[rev-vdW-DF2] monoclinic Sn2HfS5Se (Cm), 2D sheet, 2 ML (remark: doubtful): E_vac − E_CBM = 5.91 eV
[GGA-PBEsol] monoclinic VCa2N3 (C2/c), (001) slab, d_slab = 5.7 Å: E_vac − E_CBM = 2.76 eV
[GGA-PBEsol] monoclinic ZnSiPAs (Cc), (010) slab, d_slab = 7.7 Å: E_vac − E_CBM = 4.63 eV
[LDA] orthorhombic Zn2BaAs2 (Pnma), (010) slab, d_slab = 8.4 Å: E_vac − E_CBM = 3.29 eV
[HSE06@PBE] monoclinic NaSbO2 (sodium antimonite) (C2/c), (001) slab, d_slab = 10.9 Å: E_vac − E_CBM = 2.81 eV
[r2SCAN+D3(BJ)] rhombohedral BiSbSe3 (R3m), 2D sheet, 2 ML (remark: doubtful): E_vac − E_CBM = 4.90 eV
[LDA] rhombohedral Pb2SSe (R-3m), (11-20) slab, d_slab = 8.6 Å: E_vac − E_CBM = 3.81 eV
[r²SCAN] monoclinic Si5C2Ge3 (Cm), (010) slab, d_slab = 7.1 Å: E_vac − E_CBM = 4.75 eV
[PBE+D3] monoclinic KSb (P2_1/c), (010) slab, d_slab = 10.6 Å: E_vac − E_CBM = 3.08 eV
[GGA-PBE] diamond cubic silicon, (111) slab, 12.6 Å slab, dangling bonds saturated with H: E_vac − E_CBM = 3.78 eV
[rev-vdW-DF2] scheelite-type lead molybdate, (001) slab, d_slab = 15.4 Å: E_vac − E_CBM = 4.71 eV
[LDA] GeBi2Te4 (R3m), sheet, 1 layer (remark: doubtful): E_vac − E_CBM = 4.65 eV
[GGA-PBEsol] SiS2 (silicon disulfide), slab cut parallel to the (110) plane, around 14 angstroms thick, outermost sulfur swapped out for tellurium: E_vac − E_CBM = 4.17 eV
[SCAN] WMoS4, sheet, under +2% of biaxial strain in its plane: E_vac − E_CBM = 4.57 eV
[GGA-PBEsol] vacancy-ordered double perovskite rubidium hexachlorotitanate (Fm-3m), (111) slab, d_slab = 5.9 Å: E_vac − E_CBM = 4.42 eV
[PBE+D3] rhombohedral Al2PAs (R3m), (11-20) slab, d_slab = 9.9 Å: E_vac − E_CBM = 4.57 eV
[GGA-PBEsol] tetragonal CuNaSe (P4/nmm), (100) slab, d_slab = 6.0 Å: E_vac − E_CBM = 3.16 eV
[GGA-PBE] 2H-CuScO2 (P6_3/mmc), (11-20) slab, d_slab = 4.8 Å: E_vac − E_CBM = 2.12 eV
[PBE+D3(BJ)] Hf2TiS6 (C2/m), sheet, 1 layer: E_vac − E_CBM = 5.57 eV
[GGA-PBEsol] tetragonal ZnCdMg2O4 (P4mm), (110) slab, d_slab = 11.0 Å: E_vac − E_CBM = 3.63 eV
[WC] rhombohedral Hg2AsI (R3m), 2D sheet, 3 ML (remark: doubtful): E_vac − E_CBM = 3.80 eV
[revTPSS] In2AlN3 (Imm2), (010) surface, 20.3 Å film: E_vac − E_CBM = 4.51 eV
[r2SCAN+D3(BJ)] tetragonal Hf2LaKO6 (I-42m), (100) slab, d_slab = 5.7 Å: E_vac − E_CBM = 1.32 eV
[HSE06@PBE] cubic zinc sulfide, (110) slab, d_slab = 7.7 Å: E_vac − E_CBM = 3.40 eV; vs measured: electron affinity 3.8 eV ((110) face, photoemission ionisation energy minus band gap)